Q: What does PET-OMat-S (machine-learned potential) give for Hf3ZrGe4Sb4 [I4mm] (at 2 GPa) (remark: without LO-TO splitting)?
A: The highest zone-center phonon is 217 cm-1.

Task: estimate the r2SCAN+D3(BJ) result for Sb2S2Se [R-3m] ((0001) in-plane biaxial strain of -0.75%) (remark: without LO-TO splitting).
Answer: highest zone-center phonon 287 cm-1

Q: What does SevenNet-0 (machine-learned potential) give for Ag2CdSiO4 [I-42m] (remark: without LO-TO splitting)?
A: The highest zone-center phonon is 801 cm-1.

Q: What does PET-MAD-S 1.6 (machine-learned potential) give for Li2HfP2 [P-3m1] (remark: without LO-TO splitting)?
A: The highest zone-center phonon is 428 cm-1.

Task: estimate the r²SCAN result for Bi2S2Se [Immm] (remark: without LO-TO splitting).
Answer: highest zone-center phonon 215 cm-1

Task: estimate the GFN1-xTB (tight binding) result for Ga3AlBAs5 [Imm2] (remark: without LO-TO splitting).
Answer: highest zone-center phonon 520 cm-1

Task: estimate the HSE06 result for open-framework silicon (Si24) [Cmcm] (under uniaxial strain of +1.6% in the [010] direction) (remark: without LO-TO splitting).
Answer: highest zone-center phonon 533 cm-1
Measurements on unstrained Si (diamond cubic, Fd-3m) find a highest zone-centre phonon of 520.4 cm⁻¹ (Raman spectroscopy).

Task: estimate the r²SCAN result for Na2TlNbO4 [I-42m] (remark: without LO-TO splitting).
Answer: highest zone-center phonon 806 cm-1